Calculated properties

| Crystal | Symmetry | Case | Functional | Remark | Result | experimental value |
|---|---|---|---|---|---|---|
| Fe3Ni2 | R-3m | (0001) surface, 8.1 Å film | r2SCAN | - | D(E) averaged from about 0.2 eV below to about 0.2 eV above E_F 0.925 states/eV per atom; spin polarisation of the electronic states near the Fermi level -70.33 %; highest spin magnetic moment among all atomic sites 3.254 μ_B | - |
| CrFeAs | P4/nmm | - | MACE-MPA-0 (machine-learned potential) | - | minimum optical phonon frequency ω_min at the Γ point (imaginary modes negative) 110.2 cm^-1 | - |
| BaSrAu4O8 | I-4 | - | LDA | - | CBM effective mass 2.47 mₑ | - |
| tantalum metal(111) | Im-3m | 13.3 Å thick film | PBEsol | - | calculated VBM–CBM gap 0.00 eV | bulk Ta (Im-3m): band gap 0 eV (a metal, no gap) |
| antiperovskite Ni3CdC | Pm-3m | Al substituting for Cd, 1 in 8 | PBEsol | - | unit-cell parameter a 3.801 Å; mean distance between the dopant and its 12 nearest neighbours 2.567 Å; volume change per atom -0.825 % | - |
| gallium sesquisulfide(11-20) | R-3 | 9.3 Å thick film | HSE06@PBE | doubtful: the cells may differ in a second way, such as a distortion that only some of them made, so their differences needn't come from the stated change | ionization potential (IP) 6.91 eV | - |
| Sn3ZnO4 | Pmm2 | 2D form, 1-layer slab | LDA | doubtful: it includes the strain energy of another functional's geometry | formation energy -1.35 eV atom⁻¹ | - |
| GeSi13 | R3m | neutral point defect V_Si (site 3 of 13), 42 atoms/cell | PBEsol | doubtful | net magnetic moment of the simulation cell (spin only) 0.113 μ_B; highest spin magnetic moment among all atomic sites 0.013 μ_B | - |